First-principles data

Q: What does DFT-PBEsol give for Be2MgZn2O5 (Cm)?
A: The electron band mass is 0.35 m₀.

Experimentally, TiO2 (anatase, I41/amd) has an electron mass of 1 m_e (approximate).
Task: estimate the rSCAN result for TiO2 (P3121).
Answer: electron band mass 1.22 m₀

Task: estimate the optB88-vdW result for an isolated sheet of SnSSe.
Answer: electron band mass 0.36 m₀

Task: estimate the rVV10 result for In2ClI (Amm2) (+3.6% biaxial strain in the (001) plane, other dimensions held).
Answer: electron band mass 0.30 m₀

Task: estimate the DFT-PBEsol result for CsSrCl3 (Cmcm) (remark: doubtful).
Answer: electron band mass 0.41 m₀

As measured, ZnS (P63mc) has an electron mass of 0.28 m_e (experimental value quoted from Madelung's 1992 compilation).
Task: estimate the DFT-PBE result for 2H-ZnS.
Answer: electron band mass 0.18 m₀

Task: estimate the DFT-PBE result for GaAl2BN4 (Fmm2).
Answer: electron band mass 0.41 m₀

Task: estimate the DFT-PBE result for InGaScAlO6 (R3) (-3% uniaxial strain along [0001]).
Answer: electron band mass 0.35 m₀

Task: estimate the TPSS result for LaBiFe2O6 (R3) (-4.5% biaxial strain in the (11-20) plane).
Answer: electron band mass 1.36 m₀

Q: What does PBE+D3 give for orthorhombic perovskite MgGeO3 (+3% uniaxial strain along [001], other dimensions held)?
A: The electron band mass is 0.33 m₀.

Task: estimate the WC result for Ba2In2O5 (Ima2) (-1% uniaxial strain along [100]).
Answer: electron band mass 0.25 m₀

Task: estimate the DFT-PBEsol result for NaBaZrBiO6 (F-43m).
Answer: electron band mass 0.34 m₀